DFT results

According to GGA-PBE, FeZn in P4/mmm, tetragonal has a maximum on-site magnetic moment of 2.42 μB, a μ_0M of 1.07 T, an abs((N_↑ − N_↓)/(N_↑ + N_↓)) at E_F of 24 % and a min(E_non-FM) − E_FM of 68 meV per magnetic atom.

At the GGA-PBEsol level, SSbU in P4/nmm, tetragonal shows a maximum on-site magnetic moment of 2.08 μB, a μ_0M of 0.45 T, an abs((N_↑ − N_↓)/(N_↑ + N_↓)) at E_F of 86 % and a min(E_non-FM) − E_FM of 6 meV per magnetic atom.

At the r2SCAN+rVV10 level, BiGdSe₃ in R3m, rhombohedral shows a maximum on-site magnetic moment of 6.98 μB, a μ_0M of 0.00 T and a min(E_non-FM) − E_FM of -1 meV per magnetic atom.

At the r2SCAN+U level, NaNiO₄Os in P2/c, monoclinic shows a maximum on-site magnetic moment of 1.64 μB, a μ_0M of 0.00 T and a min(E_non-FM) − E_FM of -66.9 meV per magnetic atom.

According to GGA-PBE, FeRuSb in F-43m, cubic has a maximum on-site magnetic moment of 2.85 μB, a μ_0M of 0.64 T, an abs((N_↑ − N_↓)/(N_↑ + N_↓)) at E_F of 90 % and a min(E_non-FM) − E_FM of 88 meV per magnetic atom.

At the r2SCAN meta-GGA level, VPO₄·H₂O in C2/c, monoclinic shows a maximum on-site magnetic moment of 1.51 μB, a μ_0M of 0.27 T and a min(E_non-FM) − E_FM of 1 meV per magnetic atom.

At the r2SCAN meta-GGA level, Al₂FeMn in I4/mmm, tetragonal shows a maximum on-site magnetic moment of 3.24 μB and an abs((N_↑ − N_↓)/(N_↑ + N_↓)) at E_F of 0.0 %.

According to r2SCAN+U, CsCoO2 in Fmmm has a maximum on-site magnetic moment of 2.69 μB, a μ_0M of 0.00 T and a min(E_non-FM) − E_FM of -249 meV per magnetic atom. In the lab, CsCoO2 (Cmce) shows an ordered moment of 2.628 μB (for Co, 300 K, neutron powder diffraction).

At the r2SCAN meta-GGA level, Ba₂FeKO₃ in P4mm, tetragonal (remark: the magnetic order is undecided) shows a maximum on-site magnetic moment of 2.49 μB, a μ_0M of 0.24 T, an abs((N_↑ − N_↓)/(N_↑ + N_↓)) at E_F of 100 % and a min(E_non-FM) − E_FM of 0.0 meV per magnetic atom.

At the r2SCAN meta-GGA level, AsCo₂Mn in I-4, tetragonal (remark: the magnetic order is undecided) shows a maximum on-site magnetic moment of 3.48 μB, a μ_0M of 0.00 T, an abs((N_↑ − N_↓)/(N_↑ + N_↓)) at E_F of 0.0 % and a min(E_non-FM) − E_FM of -1 meV per magnetic atom.

At the r2SCAN meta-GGA level, shandite-type Ni₃Pb₂Se₂ shows a maximum on-site magnetic moment of 0.11 μB, a μ_0M of 0.03 T, an abs((N_↑ − N_↓)/(N_↑ + N_↓)) at E_F of 42 % and a min(E_non-FM) − E_FM of 1 meV per magnetic atom.

At the r2SCAN+U level, CuFe₂Li₇O₁₀ in C2, monoclinic shows a maximum on-site magnetic moment of 2.71 μB, a μ_0M of 0.00 T and a min(E_non-FM) − E_FM of -14 meV per magnetic atom.

At the r2SCAN+rVV10 level, BiMnVO5 in P-1 shows a maximum on-site magnetic moment of 4.04 μB, a μ_0M of 0.00 T and a min(E_non-FM) − E_FM of -3 meV per magnetic atom.

According to r2SCAN+U, iron antimonate in P-42₁m, tetragonal has a maximum on-site magnetic moment of 4.01 μB, a μ_0M of 0.00 T and a min(E_non-FM) − E_FM of -87 meV per magnetic atom.

According to r2SCAN+U+rVV10, Ge₅Mn₂O₁₂ in P-1, triclinic has a maximum on-site magnetic moment of 4.21 μB, a μ_0M of 0.00 T and a min(E_non-FM) − E_FM of -1 meV per magnetic atom.

According to r2SCAN+rVV10, KMn₂SbSe in I4mm, tetragonal has a maximum on-site magnetic moment of 4.05 μB, a μ_0M of 0.00 T and a min(E_non-FM) − E_FM of -390 meV per magnetic atom.